Simulation summary

At the r²SCAN+rVV10 level, CdMnSe2 (space group I-42d) shows a maximum altermagnetic spin splitting of 0.10 eV and an energy by which the lowest altermagnetic ordering is favored over its best non-AM competitor of 15.0 meV per magnetic atom.

According to r²SCAN, Ba2H3PO4(HPO3)2 (space group P1) (no spin) has a volumetric mass density of 3.31 g/cm^3 and an atomization energy per atom of 4.84 eV per atom.

At the r²SCAN level, OsMnCa2O6 (space group P21/c) shows a mean atomic volume of 11.3 Å³/atom.

According to r²SCAN+U+rVV10, Ti2TeCl4 (space group C2/c) has a largest local moment of 0.80 μ_B, a Js of 0.00 T and a ferromagnetic stabilization energy relative to the lowest competing magnetic order of -1 meV per magnetic atom.

According to r²SCAN+rVV10, Cs2OHCl (space group P21/m) has a net spin moment of 0.00 Bohr magnetons per atom.

At the r²SCAN level, PbLi2O2 (space group Pm) shows a mean atomic volume of 13.9 Å³/atom.

At the HSEsol level, Na3Nb3Se2S4 (space group P-62m) shows a calculated Eg (direct) of 1.53 eV, a volumetric mass density of 4.84 g/cm^3 and a formation energy with respect to competing phases of 31 meV/atom.

According to r²SCAN+rVV10, OsKO2F2 (space group I4/mcm) has a net spin moment of 0.00 Bohr magnetons per atom.

According to HSE, SnTl2Sb2Se6 (space group P-3) has a calculated Eg (direct) of 1.33 eV.

According to r²SCAN, CaCu5-type Fe5Y has a largest local moment of 2.78 μ_B, a Js of 1.58 T, a magnitude of the spin polarization at the Fermi level of 65 % and a ferromagnetic stabilization energy relative to the lowest competing magnetic order of 163 meV per magnetic atom.

At the r²SCAN+rVV10 level, MgPdBr6 (space group Pnn2) shows a net spin moment of 0.00 Bohr magnetons per atom.

According to r²SCAN, Fe2Ir (space group I41/amd) has a largest local moment of 3.12 μ_B, a Js of 0.00 T, a magnitude of the spin polarization at the Fermi level of 0.0 % and a ferromagnetic stabilization energy relative to the lowest competing magnetic order of -37 meV per magnetic atom.

At the r²SCAN+rVV10 level, Nd3CNCl2 (space group R3m) shows a volumetric mass density of 5.71 g/cm^3 and a formation energy with respect to competing phases of 89 meV/atom.

At the r²SCAN level, SnTl4S4 (space group P-421c) shows a volumetric mass density of 6.25 g/cm^3, a formation energy with respect to competing phases of 22 meV/atom and an atomization energy per atom of 3.09 eV per atom. When SnTl4S4 (monoclinic, P21/c) is measured, the density is 6.8 g/cm³ (calculated from X-ray cell).

At the r²SCAN level, VMnNiO4 (space group Imma) shows a heat of formation of -2.04 eV per atom.

At the DD-r²SCANH with spin-orbit coupling level, Th(SO4)2 (space group I-4m2) shows a calculated bandgap of 9.35 eV.

At the r²SCAN+rVV10 level, SnAl2AgBa (space group P4/nmm) shows a heat of formation of -0.35 eV per atom.

At the r²SCAN level, Au2BaGe2 (space group I4/mmm) shows a volumetric mass density of 9.83 g/cm^3, a formation energy with respect to competing phases of 8 meV/atom, an atomization energy per atom of 3.85 eV per atom and a total density of states (TDOS) at EF of 0.35 per eV per atom.

According to PBE+MBD-FI, cuprous bromide-IV (scheme: MBD-FI, parts: layers) has an average atomic volume at the PBE+MBD-FI level of theory of 21.69 Å³/atom and an E_exf (PBE+MBD-FI) of 13.8 meV Å⁻². When CuBr (F-43m) is measured, the volume is 23.09 Å³/atom (diffraction).

At the HSE level, AgVCl6 (space group R-3) shows a calculated Eg (direct) of 1.20 eV.

According to HSE, ZnTiB2O6 (space group R-3) has a calculated Eg (direct) of 4.55 eV, a volumetric mass density of 4.19 g/cm^3 and a formation energy with respect to competing phases of 61 meV/atom.

At the r²SCAN+U level, Co2F5 (space group C2/c) shows a volumetric mass density of 4.21 g/cm^3 and a formation energy with respect to competing phases of 43 meV/atom.

At the GGA-PBE level, potassium nickel(IV) periodate (KNiIO6) (space group P312) shows a calculated bandgap of 1.23 eV.

At the GGA-PBE level, vanadium(III) oxyfluoride (VOF) (space group Pca21) shows a modulus of elasticity in shear of 65 GPa and an elastic modulus of 169 GPa.

At the r²SCAN, at 300 K with vibrations level, rubidium carbodiimide (Rb2CN2) (space group C2/m) shows a r2SCAN volume at 300 K including vibrational effects of 21.23 Å³/atom.

According to r²SCAN, ordered LiSr0.5Ca0.5N (space group P-4m2) has a volumetric mass density of 2.83 g/cm^3, a formation energy with respect to competing phases of 4 meV/atom and an atomization energy per atom of 3.46 eV per atom.

At the r²SCAN level, RuFeBa3O7 (space group I4mm) shows a net spin moment of 0.00 Bohr magnetons per atom.

At the r²SCAN level, U4Lu2O13 (space group C2/m) shows a heat of formation of -3.55 eV per atom.

According to GGA-PBE, Fe5Hf (space group F-43m) has a heat of formation of -0.17 eV per atom.

At the r²SCAN+rVV10 level, vacancy-ordered double perovskite cesium tin(IV) bromide shows a mean atomic volume of 34.8 Å³/atom.

According to r²SCAN, ReBaRaO4 (space group I4mm) has a volumetric mass density of 9.07 g/cm^3, a formation energy with respect to competing phases of 39 meV/atom and an atomization energy per atom of 5.62 eV per atom.

According to r²SCAN+U, Fe2Ba3O6 (space group P-1) has a heat of formation of -2.37 eV per atom.